GGA-PBEsol predicts that AuGeAs2 [C2/m, #12] has a lattice constant a of 11.21 Å, a lattice constant b of 3.693 Å, a lattice constant c of 4.000 Å, a density of 8.912 g/cm³, a mean distance to the nearest neighbour of 2.556 Å and a β of the conventional cell of 109.3 °.
HSE gives TiSiC2 [P3m1, #156] (-3% strain applied along the [0001] axis) a lattice constant a of 3.255 Å, a lattice constant c of 4.952 Å, a density of 3.654 g/cm³, a mean distance to the nearest neighbour of 1.904 Å, a shortest distance from Ti to its first shell of neighbours of 1.953 Å and a longest distance from Ti to its first shell of neighbours of 2.090 Å.
r²SCAN gives 2H-BaNiO3 [P63/mmc] a lattice constant a of 5.649 Å, a lattice constant c of 4.779 Å, a density of 6.136 g/cm³ and a mean distance to the nearest neighbour of 2.060 Å. As measured, it has a = 5.629, c = 4.811 Å (hexagonal).
r²SCAN gives SnGe3 [P3m1, #156] (-3% strain applied along the [11-20] axis) a lattice constant a of 4.157 Å, a lattice constant c of 6.906 Å, a density of 5.516 g/cm³, a mean distance to the nearest neighbour of 2.500 Å, a shortest distance from Sn to its first shell of neighbours of 2.574 Å and a longest distance from Sn to its first shell of neighbours of 2.656 Å.
r²SCAN predicts that In2Al3N5 [R3m, #160] (under 5 GPa) has a lattice constant a of 3.224 Å, a lattice constant c of 40.20 Å, a density of 5.238 g/cm³, a mean distance to the nearest neighbour of 1.913 Å, a shortest distance from Al to its first shell of neighbours of 1.839 Å and a longest distance from Al to its first shell of neighbours of 1.953 Å.
r²SCAN gives BaO [P42/mnm] a lattice constant a of 6.974 Å, a lattice constant c of 4.450 Å, a density of 4.705 g/cm³ and a mean distance to the nearest neighbour of 2.574 Å. In the lab, BaO (halite, Fm-3m) shows a density of 6.09 g/cm³ (calculated from molar volume).
r²SCAN gives CsK2Br3 [Immm, #71] (under 6 GPa) a lattice constant a of 4.244 Å, a lattice constant b of 6.401 Å, a lattice constant c of 14.09 Å, a density of 3.911 g/cm³, a mean distance to the nearest neighbour of 3.077 Å and a shortest distance from Br to its first shell of neighbours of 3.038 Å.
r²SCAN predicts that BaFeRhP2 [I-4m2] (+0.5% uniaxial strain along [001]) has a lattice constant a of 3.871 Å, a lattice constant c of 12.65 Å, a density of 6.271 g/cm³, a mean distance to the nearest neighbour of 2.490 Å, a shortest distance from Ba to its first shell of neighbours of 3.379 Å and a longest distance from Ba to its first shell of neighbours of 4.346 Å.
r²SCAN gives ZnCdSi2P3As [P1] a lattice constant a of 5.567 Å, a lattice constant b of 5.596 Å, a lattice constant c of 6.593 Å, a density of 4.032 g/cm³ and a mean distance to the nearest neighbour of 2.318 Å.
HSE predicts that Cd3MgS2Te2 [P3m1] (at 6 GPa) has a lattice constant a of 4.222 Å, a lattice constant c of 13.86 Å, a density of 5.284 g/cm³, a mean distance to the nearest neighbour of 2.509 Å and a mean distance from the Mg site to its 4 nearest neighbours of 2.583 Å.
r²SCAN gives TaPt2 [Cmcm] a lattice constant a of 8.440 Å, a lattice constant b of 4.808 Å, a lattice constant c of 4.765 Å, a density of 19.62 g/cm³ and a mean distance to the nearest neighbour of 2.718 Å. Experiment gives it a = 8.403, b = 4.785, c = 4.744 Å (diffraction, on the paper's own axes).
r2SCAN+D3(BJ) predicts that Ti2WMoS2Se6 [Pmm2] has a lattice constant a of 3.322 Å, a lattice constant b of 12.66 Å, a lattice constant c of 5.854 Å, a density of 6.159 g/cm³, a mean distance to the nearest neighbour of 2.489 Å and a shortest distance from W to its first shell of neighbours of 2.526 Å.
HSE predicts that Mg2Zn2SeTe3 [P-4m2] has a lattice constant a of 4.362 Å, a lattice constant c of 12.48 Å, a density of 4.484 g/cm³, a mean distance to the nearest neighbour of 2.656 Å, a shortest distance from Te to its first shell of neighbours of 2.659 Å and a longest distance from Te to its first shell of neighbours of 2.769 Å.
r²SCAN predicts that Ga2Al2N3As [P3m1, #156] (biaxially strained by +2% in the (0001) plane) has a lattice constant a of 3.384 Å, a lattice constant c of 10.96 Å, a density of 4.743 g/cm³, a mean distance to the nearest neighbour of 1.998 Å, a shortest distance from As to its first shell of neighbours of 2.296 Å and a longest distance from As to its first shell of neighbours of 2.477 Å.
r²SCAN predicts that GaBP2 [P-4m2, #115] (under 2 GPa) has a lattice constant a of 3.468 Å, a lattice constant c of 5.120 Å, a density of 3.843 g/cm³, a mean distance to the nearest neighbour of 2.101 Å, a shortest distance from P to its first shell of neighbours of 2.041 Å and a longest distance from P to its first shell of neighbours of 2.281 Å.
r²SCAN predicts that MgZn5O6 [P31m, #157] has a lattice constant a of 5.612 Å, a lattice constant c of 5.196 Å, a density of 5.240 g/cm³ and a mean distance to the nearest neighbour of 1.968 Å.